Computed values

Crystal, Symmetry, System, Theory, Calculated band gap [eV], experiment
Fr2AgGaF6, Fm-3m, +0.75% biaxial strain in the (111) plane, HSE03, 4.57, -
MoZnN2, "P63/mmc, No. 194", -, LDA (VWN), 0.23, -
Al2PAs, P3m1, -1.5% uniaxial strain along [0001], DD-r2SCANH, 2.58, -
BiSbSe2Te, "P21/m, No. 11", external pressure of 3 GPa, HSE12s, 0.63, "BiSbSe2Te (tetradymite solid solution, R-3m) at ambient pressure: band gap 0.3 eV (77 K, scanning tunneling spectroscopy)"